First-principles data

Compound  Space group  Case  measured  Method  Result
Cd2SbAsS4Br2  Cm, no. 8  -  -  DFT (LDA)  hole mass (harmonic mean over directions) 0.983 m_e
MoHf2  P4/mmm, no. 123  lattice parameters set to Ta2Mo values  -  mBEEF  density of states within about 0.2 eV of the Fermi level 1.226 states/eV per atom
Ga4MgAgLa  P4/mmm, no. 123  -  -  DFT (LDA)  density of states within about 0.2 eV of the Fermi level 0.411 states/eV per atom
Zn3MgO4  P3m1, no. 156  uniaxially strained by +0.75% along [0001]  -  CHGNet 0.3.0 (machine-learned potential)  energy relative to the unstrained cell 0.209 meV/atom; uniaxial stress, positive in tension 0.738 GPa
YRbS2  R3m, no. 160  -  YRbS2 (R-3m): volume 26.95 Å³/atom (302 K, diffraction)  DFT-PBEsol  volume 26.6 Å³/atom
IrY  P63/mmc, no. 194  -  -  DFT-PBEsol  phonon-limited resistivity at 300 K 47.6 μΩ cm
Zn4CsP2As  P4/mmm, no. 123  -  -  r2SCAN+rVV10  hole mass (harmonic mean over directions) 0.328 m_e
TaRb3TeSePo2  Cm, no. 8  -  -  DFT (r2SCAN)  density 5.059 g/cm³; mean distance to the nearest neighbour 2.879 Å; lattice constant a 8.972 Å; lattice constant b 13.10 Å; lattice constant c 7.433 Å; β of the conventional cell 127.0 °